Task: estimate the SCAN+rVV10 result for orthorhombic Ge$_{5}$Si$_{2}$C [Cmm2] (under an applied pressure of 12 GPa).
Answer: theoretical energy band gap 0.00 eV

Task: estimate the HSE06 hybrid DFT result for Al7P2As3Sb2 [R3m] (-3% biaxial strain in the (10-10) plane).
Answer: theoretical energy band gap 0.51 eV

Q: What does HSE06 hybrid DFT give for orthorhombic ZnHg$_{3}$S$_{3}$Te [Pmn2$_{1}$]?
A: The theoretical energy band gap is 0.80 eV.

Q: What does SOGGA give for tetragonal TiPt$_{2}$In [P4/mmm]?
A: The theoretical energy band gap is 0.00 eV.

Q: What does SOGGA give for Al5P3As2 [I-4m2]?
A: The theoretical energy band gap is 1.22 eV.

Q: What does M06-SX give for tetragonal YPt$_{2}$Li [I4/mmm] (using the YPt$_{2}$Cu cell parameters)?
A: The theoretical energy band gap is 0.00 eV.

Task: estimate the HISS result for cubic Hf$_{3}$Rh [Fm$\bar{3}$m].
Answer: theoretical energy band gap 0.00 eV

Task: estimate the r2SCAN meta-GGA result for trigonal ReFePd [P3m1] (using the ReFeNi cell parameters).
Answer: theoretical energy band gap 0.00 eV

Task: estimate the r2SCAN meta-GGA result for Zn2SiO4 [I-42d] (at 9 GPa).
Answer: theoretical energy band gap 3.69 eV
In the lab, Zn2SiO4 (willemite, R-3) at ambient pressure shows a band gap of 5.4 eV.

Task: estimate the r2SCAN meta-GGA result for Ba2In2O5 [Ima2] (+2.4% uniaxial strain along [100]).
Answer: theoretical energy band gap 1.31 eV
Measurements on Ba2In2O5 (Ima2) find an optical gap of 2.94 eV (at an unstated temperature, by diffuse reflectance spectroscopy, on a polycrystal).

Task: estimate the HISS result for hexagonal HfS [P6$_{3}$/mmc] (using the TiS cell parameters).
Answer: theoretical energy band gap 0.00 eV

Q: What does B3LYP give for orthorhombic ZnAu$_{2}$SiS$_{4}$ [Pmn2$_{1}$]?
A: The theoretical energy band gap is 2.76 eV.

Q: What does r²SCAN+D3(BJ) give for rhombohedral Cd$_{3}$ZnSTe$_{3}$ [R3m] (+3% isotropic strain within the (11$\bar{2}$0) plane)?
A: The theoretical energy band gap is 0.45 eV.

Q: What does HSE06 hybrid DFT give for cubic YScPd$_{2}$ [Fm$\bar{3}$m] (using the YScCu$_{2}$ cell parameters)?
A: The theoretical energy band gap is 0.00 eV.

Task: estimate the DFT (PBEsol) result for tetragonal Cu$_{2}$CdPbS$_{4}$ [I$\bar{4}$2m].
Answer: theoretical energy band gap 0.00 eV

Q: What does DD-RSH-CAM+SOC give for Zn2Sb2O7 [C2/c] (on the lattice of Zn2V2O7)?
A: The theoretical energy band gap is 4.40 eV.

Q: What does OFR2 give for CuYSn [P63mc]?
A: The theoretical energy band gap is 0.00 eV.

Q: What does DD-RSH-CAM give for cubic KZnF$_{3}$?
A: The theoretical energy band gap is 10.52 eV.

Q: What does HISS give for rhombohedral FrYSe$_{2}$ [R$\bar{3}$m]?
A: The theoretical energy band gap is 3.02 eV.

Task: estimate the r²SCAN+D3(BJ) result for Sn3ZrS7Te [P3m1].
Answer: theoretical energy band gap 0.00 eV

Q: What does r2SCAN meta-GGA give for Ag3CuAl2 [P3m1]?
A: The theoretical energy band gap is 0.00 eV.

Q: What does B1WC give for orthorhombic BiPO$_{4}$ [Cmcm]?
A: The theoretical energy band gap is 5.11 eV.
Experiment gives BiPO4 (P21/c) an optical gap of 3.8 eV (from a Tauc plot for an indirect gap, at an unstated temperature, by diffuse reflectance, on a powder).

Task: estimate the AM05+SOC result for VMn3 [Pm-3m].
Answer: theoretical energy band gap 0.00 eV

Q: What does DFT-LDA give for orthorhombic CsRbSbF$_{5}$ [Amm2]?
A: The theoretical energy band gap is 4.62 eV.

Task: estimate the r2SCAN meta-GGA result for trigonal CsBaGaCl$_{6}$ [P312].
Answer: theoretical energy band gap 4.13 eV

Task: estimate the DFT-LDA result for orthorhombic AgPt$_{3}$ [Pmmm].
Answer: theoretical energy band gap 0.00 eV

Q: What does DD-r²SCANH give for CdTe?
A: The theoretical energy band gap is 1.64 eV.
In the lab, it shows a band gap of 1.45 eV (bulk).

Q: What does HSE06 hybrid DFT give for monoclinic Na$_{3}$Au$_{3}$H$_{4}$F$_{2}$ [Cm]?
A: The theoretical energy band gap is 2.90 eV.

Task: estimate the GLLB-SC result for monoclinic Cs$_{2}$KRbPt$_{2}$C$_{4}$ [Cm] ((010) biaxial strain, ε$_{∥}$ = -3%, ε$_{⊥}$ = 0).
Answer: theoretical energy band gap 2.48 eV

Q: What does r2SCAN meta-GGA give for monoclinic Rb$_{2}$LaBiS$_{4}$ [P2/m]?
A: The theoretical energy band gap is 2.29 eV.

Task: estimate the PBEsol+SOC result for monoclinic Ta$_{2}$Se$_{3}$ [P2$_{1}$/m] (+2.4% isotropic strain within the (100) plane).
Answer: theoretical energy band gap 0.00 eV

Q: What does DD-r²SCANH give for tetragonal Sn$_{3}$GeO$_{8}$ [P$\bar{4}$m2] (under an applied pressure of 10 GPa)?
A: The theoretical energy band gap is 4.69 eV.